DFT results

| Compound | Space group | System | lab value | Theory | Result |
|---|---|---|---|---|---|
| Mg4ZnCdSe6 | C2/m | - | - | GGA-PBEsol | polycrystalline shear wave velocity 2.753 km/s; Debye characteristic temperature from elastic data 334.0 K |
| Al4GaP3Se3 | Pmm2 | - | - | optB88-vdW | electron effective mass m* 0.43 m_0 |
| InAsS4 | I-4 | - | - | r2SCAN+D4 | static dielectric constant κ 8.9 |
| InGaAlN3 | P6_3mc | - | - | PET-MAD-S 1.6 (machine-learned potential) | mean atomic volume 12.4 Å^3/atom |
| LiIBr2 | P6_3/mmc | uniaxial strain ∥ [1-100]: -2% | - | HSE | calculated minimum direct energy gap 1.672 eV |
| Cd4SrO5 | I4/m | - | - | GW (G₀W₀@r2SCAN) | calculated Eg 1.33 eV |
| Bi4O7 | P-1 | +3% biaxial strain in the (100) plane | Bi4O7 (P-1): a = 6.725, b = 6.995, c = 7.796 Å (295 K, synchrotron and neutron powder diffraction, on the paper's own axes) | r²SCAN | a-axis length 6.686 Å; b 7.218 Å; unit cell dimension c 8.052 Å; density ρ 8.780 g/cc; mean nearest-neighbour (NN) spacing 2.126 Å; shortest Bi–neighbor distance in the first coordination shell 2.057 Å |
| HfNb2V3N6 | P312 | - | - | MACE-MPA-0 (machine-learned potential) | mean atomic volume 10.3 Å^3/atom |
| In3AuP4 | I-42m | - | - | r²SCAN | density ρ 5.615 g/cc; mean nearest-neighbour (NN) spacing 2.469 Å; a-axis length 5.734 Å; unit cell dimension c 11.97 Å; average P-site bond length (4 nearest neighbors) 2.521 Å |
| Zr2InN | R-3m | - | - | MACE-MPA-0 (machine-learned potential) | mean atomic volume 17.6 Å^3/atom |
| HfFeIrGa | F-43m | - | - | GGA-PBEsol | average DOS within approximately ±0.2 eV of the Fermi level 0.147 states/eV per atom; arithmetic mean of the Voigt and Reuss shear moduli 101.4 GPa; Hill Young's modulus EH 263.7 GPa; elastic stiffness c11 339.1 GPa; elastic stiffness c12 161.2 GPa; elastic stiffness c44 110.6 GPa |
| Hf3Se3S2Te | P1 | - | - | PET-OMat-S+D3(BJ) (machine-learned potential) | compression modulus 33 GPa |